1. orthorhombic Ga3Zn13 (space group Amm2): r²SCAN mean Bader effective charge Q_B of Zn 0.01 e, mean Bader effective charge Q_B of Ga -0.03 e
2. monoclinic PtPd3Sb (space group C2/m): r²SCAN antimony electric field gradient (V_zz) 8.39 ×10²¹ V/m², quadrupole asymmetry parameter for antimony 0.63, Sb quadrupolar coupling magnitude 110 MHz, highest NQR transition frequency for Sb 31.0 MHz
3. orthorhombic AcLuS3 (space group Cmcm): r2SCAN shifted to the HSE06 gap computed optical absorption onset relative to E_g 1.08 eV, photon energy hν at the 10 per micron onset of direct absorption 4.01 eV, coefficient of direct absorption for 589 nm light 0.00 per μm, η_max of an ideal 0.5 μm thick solar cell (direct transitions only) 4.5 %
4. tetragonal Ti3Ac2Tl2O10 (space group I4/mmm): r2SCAN+rVV10 hole eff. mass (ab plane) 0.71 m₀
5. rhombohedral CoNa6Br8 (space group R-3m): r2SCAN+U+rVV10 closest Co–Br contact distance 2.65 Å, closest Na–Br contact distance 2.92 Å
6. tetragonal GaCuZrGe (space group P4/nmm): r²SCAN (remark: metallic, and in good metals electrons carry most of the heat) bulk/shear modulus ratio 1.69, longitudinal sound velocity 5.32 km/s, transverse wave speed c_T 3.06 km/s, average speed of sound 3.40 km/s, Θ_D 397 K, theoretical minimum κ_L 0.98 W/(m·K)
7. EuGe (space group Cmcm): r²SCAN net magnetic moment μ 3.58 μB/atom
8. rhombohedral Al17Mg2 (space group R-3m): r²SCAN mean Mg Bader volume 8.3 Å^3, mean Al Bader volume 18.9 Å^3
9. monoclinic ScLi3Br4Cl2 (space group C2): r²SCAN formation enthalpy -1.96 eV/atom
10. FeNiCuGe2 (space group Pmma): r²SCAN d(log moment)/d(log volume) 2.26, bulk modulus 138 GPa
11. orthorhombic GaMg2Ca5 (space group Pbam): r²SCAN colour parameter L* 86, redness (a*) -2, yellowness (b*) 7, C*_ab 8
12. trigonal SmCaKBr6 (space group P-31c): HSE (remark: 4f levels left out) computed band gap 5.54 eV
13. trigonal HgMgPbF6 (space group P-31c): r²SCAN atomic volume 15.6 Å3/atom
14. tetragonal Ga5TiSc4 (space group P4/mmm): r²SCAN Drude plasma energy ħΩ_p 3.20 eV, rms electron group velocity at E_F 4.45 ×10⁵ m/s, electrical resistivity times electron MFP 25.5 ×10⁻¹⁶ Ω m², ω_p,min 2.59 eV, largest intraband plasma frequency 3.47 eV, ρλ along the most favorable axis 21.3 ×10⁻¹⁶ Ω m²
15. AgCd2GaTe4 (space group I-42m): r2SCAN+rVV10 mean Bader effective charge Q_B of Ag 0.16 e, mean Bader effective charge Q_B of Cd 0.59 e, mean Bader effective charge Q_B of Ga 0.74 e, mean Bader effective charge Q_B of Te -0.52 e
16. monoclinic Al8W3 (space group C2/m): r²SCAN absorptive part of the interband relative permittivity at 3 eV 21, absorptive part of the interband relative permittivity at 5 eV 16
17. Ba2Ga3Si (space group P-6m2): r²SCAN wavelength of the dip in R(λ) 650 nm, R at the reflectance dip 33 %
18. cubic InAuCu4 (space group F-43m): r²SCAN density of states at the Fermi level with spin-orbit coupling 0.33 per eV per atom
19. Sr2ZnAsP (space group Cmc21): r2SCAN+rVV10 shifted to the HSE06 gap RI (long-wavelength limit) 2.91, electronic dielectric constant 8.49, refractive index at a wavelength of 589 nm 3.39, optical birefringence (λ → ∞) 0.010, optical birefringence at 589 nm 0.085, photon energy hν at the 1 per micron onset of direct absorption 1.67 eV
20. tetragonal Cu3PdTi8 (space group P4/mmm): r²SCAN volume-normalised absorption cross-section of a small spherical particle in water over 400–700 nm 15 μm²/μm³, volume-normalised absorption cross-section of a small spherical particle in water over 700–1350 nm 3.9 μm²/μm³
21. trigonal RhInRb2O4 (space group P-3m1): r²SCAN rubidium electric field gradient (V_zz) -14.7 ×10²¹ V/m², quadrupole asymmetry parameter for rubidium 0.00, Rb quadrupolar coupling magnitude 47.5 MHz, highest NQR transition frequency for Rb 23.8 MHz, indium electric field gradient (V_zz) 5.61 ×10²¹ V/m², quadrupole asymmetry parameter for indium 0.00
22. Ca4Au5Si2 (space group P2/m): r²SCAN absorptive part of the interband relative permittivity at 3 eV 8.0, absorptive part of the interband relative permittivity at 5 eV 5.7
23. tetragonal Ru4LaGe6 (space group I-42m): r²SCAN volume-normalised absorption cross-section of a small spherical particle in water over 400–700 nm 7.6 μm²/μm³, volume-normalised absorption cross-section of a small spherical particle in water over 700–1350 nm 3.5 μm²/μm³
24. orthorhombic RhMnGe (space group Ima2): r²SCAN atomic volume 14.7 Å3/atom [experiment: volume 14.71 Å³/atom (diffraction)]
25. SrY3Mg4 (space group P4/mmm): r²SCAN Mg quadrupolar coupling magnitude 1.82 MHz, highest NQR transition frequency for Mg 0.509 MHz
26. monoclinic ordered InI0.25Br0.25Cl0.5 (space group P2/m): r2SCAN+rVV10 occupied Br 4p band center relative to the valence band maximum -3.25 eV, Cl 3p orbital occupancy per atom 5.5, occupied Cl 3p band center relative to the valence band maximum -3.08 eV
27. orthorhombic Fe2HoBaO5 (space group Pmma): r2SCAN+U shifted to the HSE06 gap refractive index along the a axis at 589 nm 2.34, index of refraction along b at a wavelength of 589 nm 2.29, refractive index along the c axis at 589 nm 2.22
28. orthorhombic RhMg2Sc (space group Cmcm): r²SCAN Mg quadrupolar coupling magnitude 6.49 MHz, highest NQR transition frequency for Mg 1.75 MHz, rhodium electric field gradient (V_zz) -6.17 ×10²¹ V/m², quadrupole asymmetry parameter for rhodium 0.59
29. MgTa6C3S6 (space group C2/m): r²SCAN ħω_p (intraband, unscreened) 4.24 eV, lowest bare plasma energy over all polarisations 1.09 eV, lowest plasmon energy 1.81 eV, above-plasmon transparency window width 0.00 eV, absorptance averaged over the solar spectrum in the opaque limit 53 %, fraction of daylight transmitted by a 10-nm-thick film 58 %
30. monoclinic BiPt2BaSb (space group P21/m): r2SCAN+rVV10 D(E_F) 0.49 per eV per atom
31. Ce2GdPt3Pb3 (space group Amm2): r²SCAN Drude plasma energy ħΩ_p 2.21 eV, rms electron group velocity at E_F 3.43 ×10⁵ m/s, electrical resistivity times electron MFP 37.0 ×10⁻¹⁶ Ω m², ω_p,min 1.68 eV, largest intraband plasma frequency 2.94 eV, ρλ along the most favorable axis 21.2 ×10⁻¹⁶ Ω m²
32. Ba4CdIn (space group P4/mmm): r²SCAN closest Ba–Cd contact distance 3.63 Å, closest Ba–In contact distance 3.64 Å